According to r2SCAN, Ba5(O2)4(OH)2 [P1] has a shear modulus of 31.9 GPa and a tensile modulus of 82.2 GPa.

At the r²SCANh level, CaCdO<sub>2</sub> [#166] shows a ΔH<sub>f</sub> of -2.2 eV/atom.

At the PBE level, KFeSi<sub>2</sub>O<sub>6</sub> [#43] shows a calculated density of 2.48 g/cm^3, an E<sub>hull</sub> (compound itself excluded from the hull) of 37 meV per atom and an E<sub>coh</sub> of 5.62 eV/atom. Experimentally, KFeSi2O6 (Fe-leucite, pseudo-isometric, I41/a) has a density of 2.59 g/cm³.

At the r2SCAN level, LiGdSiS4 [I222] shows a ΔH<sub>f</sub> of -1.5 eV/atom.

According to r2SCAN, SrAgSn [#187] has a calculated density of 6.28 g/cm^3, an E<sub>coh</sub> of 3.20 eV/atom and an electronic density of states at the Fermi level N(E<sub>F</sub>) of 0.26 per eV per atom.

According to PBE, Nd<sub>3</sub>Ta<sub>2</sub>N<sub>6</sub> [#139] has a calculated density of 8.94 g/cm^3, an E<sub>hull</sub> (compound itself excluded from the hull) of -114 meV per atom and an electronic density of states at the Fermi level N(E<sub>F</sub>) of 0.15 per eV per atom.

At the r2SCAN level, Zr<sub>3</sub>CoSi<sub>3</sub> [#12] shows a calculated bandgap energy of 0.0 eV.

At the r2SCAN level, Cs<sub>2</sub>ZrBiAs [#12] shows a net spin moment of 0.0 μB/atom.

According to HSE06, LiCaH<sub>3</sub> [#221] has a calculated bandgap energy of 2.2 eV.

According to HSE06, Na<sub>3</sub>SbO<sub>4</sub> [#13] has a calculated direct band gap of 4.20 eV, a calculated density of 4.33 g/cm^3 and an E<sub>hull</sub> (compound itself excluded from the hull) of -82 meV per atom.

According to DD-r²SCANH with spin-orbit coupling, Cs<sub>2</sub>KSbBr<sub>6</sub> [#225] has a calculated bandgap energy of 4.7 eV.

According to AFQMC on cohesion (with the RPA's size correction), Li<sub>2</sub>CN<sub>2</sub> [#139] has an E<sub>coh</sub> (AFQMC) of 4.82 eV/atom and a proportion of the cohesion energy arising from correlation effects of 37 %.

At the RPBE level, AgHgAsTe<sub>3</sub> [#9] (compare: mixture) shows a GGA-RPBE atomic volume of 35.16 Å³/atom and a RPBE formation energy of -0.023 eV/atom.

According to PBE, inverse spinel NiIn<sub>2</sub>S<sub>4</sub> [#74] has a calculated density of 4.65 g/cm^3, an E<sub>hull</sub> (compound itself excluded from the hull) of 58 meV per atom and an E<sub>coh</sub> of 3.54 eV/atom. Experiment gives NiIn2S4 (spinel, Fd-3m) a density of 4.71 g/cm³ (298 K).

According to r2SCAN, Gd<sub>5</sub>Au<sub>10</sub>Cd<sub>3</sub>In<sub>2</sub> [#139] has a net spin moment of 1.8 μB/atom.

At the the RPA on formation and cohesion (on PBEsol's orbitals) level, Cs<sub>2</sub>TeO<sub>3</sub> [#147] shows a RPA formation energy of -1.66 eV/atom and a RPA cohesive energy of 3.44 eV/atom.

At the r2SCAN level, LiBaP<sub>7</sub> [#40] shows a calculated bandgap energy of 1.7 eV.

According to r2SCAN, TiC [#194] has a shear modulus of 151 GPa and a tensile modulus of 378 GPa. As measured, TiC (face centered cubic, Fm-3m) has a shear modulus of 186 GPa. As measured, TiC (fcc, Fm-3m) has a Young's modulus of 470 GPa.

According to r2SCAN, Ba<sub>2</sub>ZnGa<sub>3</sub> [#191] has a net spin moment of 0.0 μB/atom.

According to r2SCAN, LiNi<sub>2</sub>O<sub>4</sub> spinel has a V/N of 9 Å³/atom.

According to PBE, K2Ag4S3 [P-42m] has a net spin moment of 0.0 μB/atom.

At the PBE level, thortveitite-type Mn<sub>2</sub>P<sub>2</sub>O<sub>7</sub> shows a V/N of 12 Å³/atom. Experiment gives Mn2P2O7 (C2/m) a volume of 11.45 Å³/atom (diffraction).

At the r²SCAN+rVV10 level, RbAu<sub>2</sub>Br<sub>7</sub> [#2] shows a net spin moment of 0.0 μB/atom.

At the r²SCAN+rVV10 level, ZnInSbTe [#31] shows a calculated density of 5.68 g/cm^3, an E<sub>hull</sub> (compound itself excluded from the hull) of 28 meV per atom and an E<sub>coh</sub> of 2.75 eV/atom.